| Formula | Symmetry | experimental value | Functional | Average volume per atom [Å³/atom] |
|---|---|---|---|---|
| PtPdSi2 | Pmn21 | - | PBE | 15 |
| BaPbSn2O6 | Fm-3m | - | MACE-MPA-0 (machine-learned potential) | 14 |
| C11b NbSi₂ | I4/mmm | NbSi2 (P6222): volume = 14.60 Å³/atom (diffraction) | PBEsol | 14 |
| As3 Sb1 | R3m | - | LDA | 23 |
| GeSSe | P3m1 | - | PET-OMat-S+D3(BJ) (machine-learned potential) | 21 |
| ZnAl4HfN6 | Cm | - | PBEsol | 11 |
| Al1 Ni1 | C2/m | Al1 Ni1 (Pm-3m): volume = 11.96 Å³/atom (diffraction) | PBE | 12 |
| α-cristobalite SiO₂ | P4₁2₁2 | volume = 14.40 Å³/atom (338 K, diffraction) | BKS (force field) | 13 |